## LiNbO3-type ZnSnO3, +1% biaxial strain in the (11-20) plane
BLYP results
energy relative to the unstrained cell: 1.721 meV/atom
mean in-plane stress, positive in tension: 2.473 GPa

## orthorhombic RbNaTiO3 in #63
HSE06+BSE results
binding energy of the lowest direct exciton: 1.602 eV
energy of the lowest bright exciton: 3.846 eV
refractive index at 589 nm with excitons: 1.930

## monoclinic In4SnO8 in #12
DFT-r2SCAN results
formation energy: -1.8 eV/atom

## tetragonal Au2Ni4In2BC in #139
DFT-r2SCAN results
formation energy: 0.2 eV/atom

## orthorhombic Ta2Ni2Sn in #65
DFT-HSE06 results
remark: without LO-TO splitting
highest zone-center phonon frequency: 298 cm-1

## Li2LaBiTe4 in P2/m, on the lattice of Li2YBiTe4
DFT-PBEsol results
computed smallest direct gap: 1.397 eV

## tetragonal HfTaNbC3 in #99
DFT-PBEsol results
remark: without LO-TO splitting
highest zone-center phonon frequency: 647 cm-1

## rhombohedral Au2CuSn in #160
HISS results
density of states within about 0.2 eV of the Fermi level: 0.249 states/eV per atom
mean Fermi velocity: 12.78 10⁵ m/s

## tetragonal Ti4WCo3 in #123
SevenNet-l3i5 (machine-learned potential) results
formation energy: -0.4 eV/atom

## tetragonal Ti3Fe2Zn in #123, at 7.5 GPa
DFT-HSE06 results
remark: without LO-TO splitting
highest zone-center phonon frequency: 387 cm-1

## cubic LiScAuIn in #216
mBJ results
hole mass (harmonic mean over directions): 0.417 m_e

## orthorhombic AlAsO4 in #63
DFT-PBEsol results
mean electron effective mass: 0.39 m_e

## tetragonal PdO, +3% uniaxial strain along [001]
OFR2 results
volume: 12 Å³/atom
measured: unstrained PdO (P42/mmc): volume 12.23 Å³/atom (diffraction)

## Rb2AuI in R3m
DFT-PBEsol results
volume: 45 Å³/atom

## orthorhombic Cr2InB2 in #65, +4.5% uniaxial strain along [010]
r2SCAN+rVV10 results
density of states within about 0.2 eV of the Fermi level: 0.706 states/eV per atom

## AuGaSe2 in P-4m2
BEEF-vdW results
volume: 26 Å³/atom